Compound, Space group, Case, expt., Method, Volume [Å³ per atom]
orthorhombic manganese titanium silicide (Mn₃Ti₂Si₃), Ima2, -, -, PBE, 13.1
zincblende mercury(II) selenide, F4̄3m, "biaxial ε∥ = -0.75%, (001) plane", unstrained HgSe (F-43m): volume = 28.15 Å³/atom (diffraction), LDA, 27.8
BaPbZr2O6, P4/mmm, at 3 GPa, -, SevenNet-0+D3(BJ) (machine-learned potential), 14.6
CaCu5-type LaCo₅, P6/mmm, -, volume = 14.96 Å³/atom (diffraction), SevenNet-0 (machine-learned potential), 14.5
orthorhombic germanium(II) sulfide, -, -, volume = 20.48 Å³/atom (diffraction), rev-vdW-DF2, 20.9
tetragonal SnTiO₂S, P4/mmm, -, -, PBE, 15.4
rhombohedral PbSiS₃, R3c, -, -, PET-OMat-S (machine-learned potential), 28.9
IrCo2Al, Immm, -1.5% uniaxial strain along [100], -, MACE-MPA-0 (machine-learned potential), 12.4
delafossite copper indium oxide, -, -1% [0001] uniaxial strain, unstrained CuInO2 (R-3m): volume = 13.60 Å³/atom (diffraction), PBE, 14.2
AlTaO4, P-4m2, -, AlTaO4 (C2/m): volume = 11.73 Å³/atom (diffraction), CHGNet 0.3.0 (machine-learned potential), 10.3
orthorhombic strontium calcium titanium oxide (SrCaTi₂O₆), Imm2, -, -, LDA, 11.1
cubic TiO (titanium(II) oxide), Fm3̄m, -, volume = 9.89 Å³/atom (diffraction), PBE, 9.8
monoclinic yttrium indium nitride (Y₂InN₃), C2/m, -, -, MACE-MPA-0+D3(BJ) (machine-learned potential), 13.8
hexagonal Ni₂Ge (dinickel germanide), P6₃/mmc, -, -, PET-OMAD-S (machine-learned potential), 11.4
h-boron nitride, P6₃/mmc, -, volume = 9.04 Å³/atom (diffraction), LDA, 8.8
cubic calcium zirconium iron oxide (Ca₂ZrFeO₆), Fm3̄m, -, -, PBE, 12.0